Calculated properties

At the hybrid DFT (HSE06) level, SrGeSe2 in Pmc21 shows an average volume per atom of 26 Å^3/atom. At the r²SCAN+D4 level, Bi2AsSe2 in C2/m, monoclinic shows an average volume per atom of 28 Å^3/atom. According to r²SCAN+U, Mo2O(PO4)2 in Pnma, orthorhombic has an average volume per atom of 14 Å^3/atom. At the DFT-PBEsol level, Ta4W in I4/m shows an average volume per atom of 17 Å^3/atom. At the r²SCAN+rVV10 level, Gd2HgO4 in C2/m shows an average volume per atom of 15 Å^3/atom. At the DFT-PBEsol level, Hf3Re in Immm, orthorhombic shows an average volume per atom of 19 Å^3/atom. As measured, B2O3 (P3121) has a volume of 9.05 Å³/atom (diffraction). According to DFT (r2SCAN), alpha-B2O3 in P3121 has an average volume per atom of 9 Å^3/atom. At the r²SCAN+rVV10 level, Cs8K8Pb15IrCl48 in P1 shows an average volume per atom of 32 Å^3/atom. Experimentally, CeCu2In (Fm-3m) has a volume of 19.57 Å³/atom (diffraction). According to DFT (r2SCAN), CeCu2In in Fm-3m has an average volume per atom of 19 Å^3/atom. At the DFT (r2SCAN) level, Ti6ZnSn in Pm-3 shows an average volume per atom of 17 Å^3/atom. According to DFT (r2SCAN), La3PBr3 in I4132, cubic has an average volume per atom of 32 Å^3/atom. In experiments on Ca5Si2N6 (C2/m), the volume is 14.34 Å³/atom (293 K, diffraction). According to r²SCAN+rVV10, Ca5Si2N6 in C2/c, monoclinic has an average volume per atom of 14 Å^3/atom. At the r²SCAN+U level, Ca15Cu16ZnO32 in C2/m, monoclinic shows an average volume per atom of 12 Å^3/atom. At the DFT (r2SCAN) level, ordered Ta0.0625Nb0.9375B in Cmm2, orthorhombic shows an average volume per atom of 11 Å^3/atom. At the DFT (r2SCAN) level, La2Au5Sn3 in C2/c, monoclinic shows an average volume per atom of 24 Å^3/atom. At the DFT (r2SCAN) level, La6MgCo2 in Immm, orthorhombic shows an average volume per atom of 29 Å^3/atom. At the DFT (r2SCAN) level, Ho6P5 in C2/m, monoclinic shows an average volume per atom of 24 Å^3/atom. According to r²SCAN+U, Na3Fe3TiO8 in P2/m, monoclinic has an average volume per atom of 11 Å^3/atom. According to r²SCAN+rVV10, AgIn4GaSe8 in P-42m has an average volume per atom of 28 Å^3/atom. At the r²SCAN+rVV10 level, Hf4CdGa10Al in P4mm, tetragonal shows an average volume per atom of 17 Å^3/atom. According to r²SCAN+rVV10, ZnBeSe2 in Pna21 has an average volume per atom of 20 Å^3/atom. According to r²SCANh, Zn16HfTi7O32 in C2, monoclinic has an average volume per atom of 11 Å^3/atom. According to DFT (r2SCAN), ScHf6N8 in Fm-3m, cubic has an average volume per atom of 12 Å^3/atom. According to DFT (r2SCAN), TiAu4 in I4/m, tetragonal has an average volume per atom of 17 Å^3/atom. At the DFT (r2SCAN) level, Bi16HfSn15O56 in R-3, rhombohedral shows an average volume per atom of 14 Å^3/atom. As measured, Si6O11(C4H10N2)(OH)2 (C2/c) has a volume of 10.09 Å³/atom (diffraction). According to hybrid DFT (HSE06), Si6O11(C4H10N2)(OH)2 in C2/c, monoclinic has an average volume per atom of 12 Å^3/atom. According to DFT (r2SCAN), Sr2Pt3In4 in P-62m, hexagonal has an average volume per atom of 24 Å^3/atom. In experiments on Sc3InN (Pm-3m), the volume is 17.60 Å³/atom (diffraction). At the DFT (r2SCAN) level, antiperovskite Sc3InN in Pm-3m shows an average volume per atom of 18 Å^3/atom. At the r²SCAN+rVV10 level, Ag2CdIn2Sn in Fmm2 shows an average volume per atom of 22 Å^3/atom. Measurements on ScRh3B (Pm-3m) find a volume of 13.56 Å³/atom (diffraction). At the r²SCAN+rVV10 level, ScRh3B in Pm-3m, cubic shows an average volume per atom of 14 Å^3/atom. At the DFT (r2SCAN) level, kesterite Cu2ZnGeS4 in I-4 shows an average volume per atom of 19 Å^3/atom. At the DFT (r2SCAN) level, LiCeCu2P2 in P-3m1 shows an average volume per atom of 16 Å^3/atom.